Calculated properties

Calculations on monoclinic BiPTa2O4S4 (Cm) with DFT (PBE) yield a computed lowest direct band-gap energy E_dir of 2.440 eV.
Calculations on AlSb (under uniaxial strain of -1% in the [111] direction) with HSE06@PBE yield a computed lowest direct band-gap energy E_dir of 1.915 eV. When unstrained AlSb (F-43m) is measured, the smallest direct gap is 2.22 eV (300 K).
Calculations on B3 AlP (cell parameters taken from GaP) with DFT (PBE) yield a computed lowest direct band-gap energy E_dir of 3.418 eV. In the lab, unstrained AlP (F-43m) shows a smallest direct gap of 3.6 eV (298 K, at zone centre).
With HSE06@PBE, we obtain for h-BN (P63/mmc) ((0001) biaxial strain, ε∥ = +3%, ε⊥ = 0) a computed lowest direct band-gap energy E_dir of 4.567 eV. In the lab, BN (hexagonal (h-BN), P63/mmc) shows a smallest direct gap of 6.45 eV (film, doped, 300 K, photocurrent excitation spectroscopy).